| compound | space group | system | functional | remark | result | lab value |
|---|---|---|---|---|---|---|
| Au2 Co1 Cu1 Sn4 | P3m1 | - | MVS | - | density of states N(E) averaged over approximately E$_F$ ± 0.2 eV 0.394 states/eV per atom | - |
| Ag2 Al1 O4 Sc1 | P2/m | - | SCAN | doubtful: it includes the strain energy of another functional's geometry | enthalpy of formation -2.36 eV/atom | - |
| Al1 Cu2 Pt2 | R$\bar{3}$m | - | DFT (PBEsol) | - | bulk elastic modulus 196 GPa | - |
| ordered W$_{0.5}$Mo$_{0.5}$N | P$\bar{6}$m2 | - | PET-OMat-S (machine-learned potential) | - | enthalpy of formation -0.31 eV/atom | - |
| N2 Te1 Zr2 | Immm | (001) biaxial strain, ε$_∥$ = +3%, ε$_⊥$ = 0 | SOGGA11 | doubtful: the gap is so narrow that the bands may be crossed or inverted | computed smallest valence-to-conduction band gap at the same k-point 0.320 eV | - |
| AgGaS2 | P3m1 | on the lattice of AgAlS2 | r2SCAN+rVV10 | - | computed smallest valence-to-conduction band gap at the same k-point 1.535 eV | unstrained AgGaS2 (chalcopyrite, I-42d): band gap 2.55 eV |
| Au7 Pt1 Zr1 | Imm2 | - | DFT (PBEsol) | without LO-TO splitting | highest Γ-point phonon frequency 182 1/cm | - |
| In2Se5 | Cc | - | r2SCAN+D3(BJ) | - | enthalpy of formation -0.47 eV/atom | - |
| ordered InP$_{0.4}$As$_{0.6}$ | I$\bar{4}$m2 | biaxially strained by +1.6% in the (110) plane | hybrid DFT (HSE06) | - | computed smallest valence-to-conduction band gap at the same k-point 0.584 eV; elastic strain energy 3.688 meV atom⁻¹; average in-plane normal stress (+ tensile, − compressive) 1.382 GPa | InP0.4As0.6 (alloy, F-43m): band gap 0.79 eV (film, 77 K, photoluminescence) |
| platinum | R$\bar{3}$m | - | DFT (PBEsol) | - | Debye temperature Θ$_D$ from the average sound velocity 227.0 K | Pt (phase not stated): Debye temperature 240 K (mostly from low-temperature calorimetry) |
| Hf1 S3 Te1 V1 | P3m1 | - | rev-vdW-DF2 | - | total magnetic moment per atom 0.18 μB per atom | - |
| Co6 Ni3 Ti2 W1 | R3m | - | SevenNet-l3i5 (machine-learned potential) | - | arithmetic mean of the Voigt and Reuss shear moduli 64.05 GPa; isotropic Young's modulus in the Voigt–Reuss–Hill (VRH) scheme 173.7 GPa; C11 293.9 GPa; C12 165.3 GPa; C13 137.5 GPa; C33 339.5 GPa | - |